Computed values

| Crystal | Space group | Functional | Remark | Calculated E_g [eV] | measured |
|---|---|---|---|---|---|
| tetragonal LuAgS2 | I41md, no. 109 | HSE06 hybrid DFT | - | 1.9 | - |
| trigonal Ga2Fe2S5 | P-3m1, no. 164 | r2SCAN+rVV10 | - | 0.4 | - |
| monoclinic AgSb2Se3Cl | C2/m, no. 12 | r2SCAN+rVV10 | - | 1.2 | - |
| orthorhombic SrLiSb | Pnma, no. 62 | HSE06 hybrid DFT | - | 1.2 | - |
| orthorhombic NaKTe3 | Pmmn, no. 59 | r2SCAN+rVV10 | - | 0.7 | - |
| tetragonal Ga2ZnSiN4 | I-42m, no. 121 | evGW0 | - | 4.5 | - |
| tetragonal TiHf2SiO8 | I-4, no. 82 | HSE06 hybrid DFT | - | 4.9 | - |
| Cs2GeSbAs | C2/m | HSE06 hybrid DFT | - | 1.2 | - |
| monoclinic AgTlSb2Te4 | C2/m, no. 12 | HSE06 hybrid DFT | - | 0.2 | - |
| RbKCoH5 | Imma | HSE06 hybrid DFT | - | 3.2 | - |
| hexagonal ReNaKH9 | P-62m, no. 189 | HSE06 hybrid DFT | - | 6.4 | - |
| rhombohedral Cu2LiNaTe2 | R3m, no. 160 | HSE06 hybrid DFT | - | 1.6 | - |
| Rh2HgSn | Fm-3m | GGA-PBEsol | - | 0.0 | - |
| rhombohedral CrZnF6 | R-3, no. 148 | r2SCAN+U | - | 1.0 | - |
| scheelite-type AgTcO4 | I41/a | r2SCAN+rVV10 | - | 1.6 | - |
| hexagonal Sr7H12Br2 | P-6, no. 174 | evGW0 | - | 6.3 | - |
| hexagonal HgRb6Te4 | P63mc, no. 186 | HSE06 hybrid DFT | - | 1.9 | - |
| rhombohedral Ti2LuNaO6 | R3, no. 146 | HSE06 hybrid DFT | - | 5.4 | - |
| tetragonal PbPd3 | I4/mmm, no. 139 | r2SCAN meta-GGA | - | 0.0 | - |
| monoclinic CdP4 | P21/c, no. 14 | HSE06 hybrid DFT | - | 0.9 | band gap 0.91 eV |
| rhombohedral U2HgO7 | R3m, no. 160 | HSE06 hybrid DFT | - | 3.1 | - |
| Na2Li2TiS4 | I-42m | HSE06 hybrid DFT | - | 3.7 | - |
| rhombohedral VCsF6 | R-3m, no. 166 | HSE06 hybrid DFT | - | 5.0 | - |
| LiCu3O2 | Ibam | HSE06 hybrid DFT | - | 2.0 | - |
| Be2C | Fm-3m | r2SCAN meta-GGA | - | 1.5 | - |
| monoclinic K2PtC4N4 | P21/c, no. 14 | HSE06 hybrid DFT | - | 5.1 | - |
| monoclinic CuPO2F2 | C2/m, no. 12 | HSE06 hybrid DFT | - | 3.2 | - |
| rhombohedral GaScS2 | R-3m, no. 166 | HSE06 hybrid DFT | - | 0.9 | - |
| hexagonal LiB3N3Br | P-6, no. 174 | HSE06 hybrid DFT | - | 5.2 | - |
| trigonal ThSmN2Cl | P3m1, no. 156 | r2SCAN meta-GGA | 4f levels left out | 2.0 | - |
| CaPbTi2O6 | Amm2 | r2SCAN+rVV10 | - | 2.5 | - |
| tetragonal AuAg3I4 | P-42m, no. 111 | HSE06 hybrid DFT | - | 1.9 | - |